* Mo1 S8 Ti1 W2 in Pmm2: r2SCAN+rVV10 mass density 5.805 g/cm3, mean nearest-neighbor separation 2.403 Å, a-axis length 3.198 Å, unit-cell edge length b 12.30 Å, c lattice constant 5.585 Å, average of the 3 shortest interatomic distances from the S site 2.412 Å
* C2 Si1 Ti2 W1 in P63mc: r2SCAN mass density 7.743 g/cm3, mean nearest-neighbor separation 2.201 Å, a-axis length 3.077 Å, c lattice constant 17.35 Å, average of the 3 shortest interatomic distances from the W site 2.119 Å
* Al2 C3 In1 Nb6 in Cm: r2SCAN mass density 7.048 g/cm3, mean nearest-neighbor separation 2.363 Å, a-axis length 5.394 Å, unit-cell edge length b 9.343 Å, c lattice constant 7.351 Å, β (conventional cell) 104.2 degrees
* Bi2Pd in I4/mmm: PBEsol mass density 12.04 g/cm3, mean nearest-neighbor separation 2.954 Å, a-axis length 3.362 Å, c lattice constant 12.79 Å, average of the 14 shortest interatomic distances from the Bi site 3.456 Å [experiment: density = 11.87 g/cm³ (β, X-ray density), a = 3.369, c = 12.98 Å (tetragonal beta phase, single crystal, X-ray diffraction)]
* Nb1 Ti1 Zn6 in P4/mmm: r2SCAN mass density 7.519 g/cm3, mean nearest-neighbor separation 2.742 Å, a-axis length 3.891 Å, c lattice constant 7.774 Å, average of the 12 shortest interatomic distances from the Ti site 2.743 Å
* beryllium peroxide in Pa-3, ε_biax = -1% in the (001) plane: r2SCAN mass density 3.523 g/cm3, mean nearest-neighbor separation 1.568 Å, shortest Be–neighbor distance in the first coordination shell 1.796 Å, maximum first-shell Be–neighbour separation r_max 1.838 Å, relative change in the (001) interplanar spacing 0.902 %
* Al1 B1 Ga1 In1 N4 in I-4: r2SCAN mass density 5.548 g/cm3, mean nearest-neighbor separation 1.770 Å, a-axis length 4.366 Å, c lattice constant 8.742 Å, mean first-shell distance at the N site 1.634 Å
* Mo1 S3 Sn1 Te1 in P3m1: r2SCAN+D3(BJ) mass density 5.240 g/cm3, mean nearest-neighbor separation 2.598 Å, a-axis length 3.281 Å, c lattice constant 14.90 Å, average of the 6 shortest interatomic distances from the Sn site 2.897 Å